DFT results

When LiRuPdIn in F-43m is calculated with GGA-PBEsol, the cell volume per atom is 14.9 A^3/atom.
We ran GGA-PBEsol on LaW2Al4 in I4/mmm and found that its electronic density of states near the Fermi level (within about 0.2 eV) is 0.525 states/eV per atom, its G_VRH is 83.14 GPa, its aggregate Young's modulus Y (VRH) is 208.5 GPa, its c11 is 245.7 GPa, its c12 is 101.7 GPa and its c13 is 64.72 GPa.
When zircon-type yttrium vanadate is calculated with GGA-PBEsol (remark: without LO-TO splitting), the highest phonon wavenumber at q = 0 (without LO–TO splitting) is 902 1/cm. Experiment gives it a highest zone-centre phonon of 890 cm⁻¹ (spontaneous Raman).
When NaAuBaTe2 in P2/c is calculated with GGA-PBEsol, the electron effective mass is 0.44 m0.
When LaCoPoO6 in P312 (biaxial ε∥ = +4.5%, (0001) plane) is calculated with GGA-PBEsol (remark: without LO-TO splitting), the highest phonon wavenumber at q = 0 (without LO–TO splitting) is 621 1/cm.
We ran PET-MAD-S 1.6 (machine-learned potential) on AuPd2In3 in P4/mmm and found that its bulk modulus K is 107 GPa.
We ran HISS on LiAgGa2S4 in I-42m and found that its calculated bandgap energy is 3.10 eV.
We ran PBEsol+DMFT on Mn5S4Se in Cm (remark: not the ground state) and found that its largest local d moment surviving at long times in the paramagnet is 4.798 μB and its max. instantaneous d moment is 4.819 μB.
When MgCdS2 in P-4m2 is calculated with HSE06, the calculated bandgap energy is 3.18 eV.
We ran HSE06 on Cs2SrF4 in I4/mmm and found that its calculated bandgap energy is 7.60 eV.
When Ga4NP2As in Pm is calculated with r²SCAN (remark: without LO-TO splitting), the highest phonon wavenumber at q = 0 (without LO–TO splitting) is 557 1/cm.
When GeTa2C2Sn in I-4m2 is calculated with GGA-PBEsol, the cell volume per atom is 17.2 A^3/atom.
When zinc-blende cadmium(II) telluride in F-43m (strained +0.75% in shear between [110] and [001]) is calculated with PBEsol on HSE06 bands+SOC, the one-third of the trace of the electron mobility tensor at 300 K is 1215 cm2/V·s and the hole mobility μh at 300 K (averaged over directions) is 92.07 cm2/V·s. When unstrained CdTe (F-43m) is measured, the hole mobility is 100 cm²/(V s) (maximum value). When unstrained CdTe (zinc blende, F-43m) is measured, the electron mobility is 1000 cm²/(V s) (approximate).
When ZrInSe in P4/nmm is calculated with PET-OMat-S (machine-learned potential), the cell volume per atom is 22.1 A^3/atom.
When PdPtSb2 in P-3m1 is calculated with HSE06, the electronic density of states near the Fermi level (within about 0.4 eV) is 0.362 states/eV per atom and the highest Gamma-point phonon wavenumber of the calculated cell is 184.7 1/cm.
When NaAlS2 in P-4m2 is calculated with GAM (remark: without LO-TO splitting), the highest phonon wavenumber at q = 0 (without LO–TO splitting) is 469 1/cm.